Calculated properties

At the PBEsol level, MoNiAu2 [P4mm] (remark: without LO-TO splitting) shows a highest optical phonon frequency at Γ of 256 1/cm.
At the EAM (force field) level, Zr3PtCu2Al3 [P-62m] (remark: doubtful: it relaxed to a cell whose proportions differ from the given one's by over 8%; without LO-TO splitting) shows a highest optical phonon frequency at Γ of 336 1/cm.
At the PET-OMAD-S+D3(BJ) (machine-learned potential) level, Sb2SeTe2 [P2/m] (remark: without LO-TO splitting) shows a highest optical phonon frequency at Γ of 175 1/cm. As measured, Sb2SeTe2 (rhombohedral tetradymite-type, R-3m) has a highest zone-centre phonon of 168 cm⁻¹ (300 K, polarised micro-Raman).
At the MACE-MPA-0 (machine-learned potential) level, Ti3FeRh2 [P4/mmm] (remark: without LO-TO splitting) shows a highest optical phonon frequency at Γ of 286 1/cm.
At the PET-MAD-S 1.6 (machine-learned potential) level, Hf5RuRh4 [P4/mmm] (remark: without LO-TO splitting) shows a highest optical phonon frequency at Γ of 184 1/cm.
At the MEAM (force field) level, CoNi2 [C2/c] (remark: without LO-TO splitting) shows a highest optical phonon frequency at Γ of 311 1/cm.
At the PET-OMAD-S (machine-learned potential) level, Hf3Ru2Pd [P4/mmm] (remark: without LO-TO splitting) shows a highest optical phonon frequency at Γ of 190 1/cm.
At the SevenNet-0 (machine-learned potential) level, La3Co2Ge4 [C2/m] (remark: without LO-TO splitting) shows a highest optical phonon frequency at Γ of 228 1/cm.
At the MACE-MPA-0+D3(BJ) (machine-learned potential) level, ordered InAs0.2Sb0.8 [I-4] (remark: without LO-TO splitting) shows a highest optical phonon frequency at Γ of 208 1/cm.
According to MACE-MPA-0 (machine-learned potential), MnNiCu2 [I4/mmm] (remark: without LO-TO splitting) has a highest optical phonon frequency at Γ of 245 1/cm.
According to PBEsol, ordered Ta0.6Nb0.4W [P2/m] (remark: without LO-TO splitting) has a highest optical phonon frequency at Γ of 246 1/cm.
At the PBEsol level, Hf4GeSi [I422] (remark: without LO-TO splitting) shows a highest optical phonon frequency at Γ of 332 1/cm.
At the PET-OMAD-S (machine-learned potential) level, Sc3Ir2In3 [P-62m] (remark: without LO-TO splitting) shows a highest optical phonon frequency at Γ of 255 1/cm.
According to PBEsol, Sc4Au3Sn [R-3m] (remark: without LO-TO splitting) has a highest optical phonon frequency at Γ of 214 1/cm.
At the PBEsol level, Zr2Ti3Ge4 [P2_1/c] (remark: without LO-TO splitting) shows a highest optical phonon frequency at Γ of 321 1/cm.
At the PBEsol level, La2Ni [C2/m] (remark: without LO-TO splitting) shows a highest optical phonon frequency at Γ of 167 1/cm.
According to PBEsol, Ca2Pd6Sn [P-3m1] (remark: without LO-TO splitting) has a highest optical phonon frequency at Γ of 255 1/cm.
According to PBEsol, SrIr2As2 [I4/mmm] (remark: without LO-TO splitting) has a highest optical phonon frequency at Γ of 264 1/cm.
According to SevenNet-l3i5 (machine-learned potential), FeCoPt [P-6m2] (remark: without LO-TO splitting) has a highest optical phonon frequency at Γ of 223 1/cm.
According to PBEsol, Y3AuAl3Si2 [P-62m] (remark: without LO-TO splitting) has a highest optical phonon frequency at Γ of 306 1/cm.
According to PET-OMat-S (machine-learned potential), Mo2PtPd6 [C2/m] (remark: without LO-TO splitting) has a highest optical phonon frequency at Γ of 216 1/cm.
According to PBEsol, YAgCu [I4mm] (remark: without LO-TO splitting) has a highest optical phonon frequency at Γ of 189 1/cm.
According to PBEsol, VGaO3 [P63/mmc] (remark: without LO-TO splitting) has a highest optical phonon frequency at Γ of 690 1/cm.
According to PBEsol, MgZn5O6 [C2/m] (remark: without LO-TO splitting) has a highest optical phonon frequency at Γ of 513 1/cm.
According to PET-OMat-S (machine-learned potential), IrNi5 [Amm2] (remark: without LO-TO splitting) has a highest optical phonon frequency at Γ of 273 1/cm.
According to MACE-MPA-0 (machine-learned potential), Zr8Sn [I4/mmm] (remark: without LO-TO splitting) has a highest optical phonon frequency at Γ of 140 1/cm.
At the EAM (force field) level, Ta2Pd [P4/nmm] (remark: without LO-TO splitting) shows a highest optical phonon frequency at Γ of 158 1/cm.
According to rVV10, MgGeF4 [P1] (remark: without LO-TO splitting) has a highest optical phonon frequency at Γ of 524 1/cm.
According to SevenNet-l3i5 (machine-learned potential), RhCo2Ni [I4/mmm] (remark: without LO-TO splitting) has a highest optical phonon frequency at Γ of 280 1/cm.
At the PET-OMat-S (machine-learned potential) level, Cu7Al6 [R-3m] (remark: without LO-TO splitting) shows a highest optical phonon frequency at Γ of 404 1/cm.
At the PBEsol level, ordered Mg0.5Zn0.5Sc [Fm-3m] (remark: without LO-TO splitting) shows a highest optical phonon frequency at Γ of 279 1/cm.
According to PBEsol, Ti2TaGe6 [C222] (remark: without LO-TO splitting) has a highest optical phonon frequency at Γ of 288 1/cm.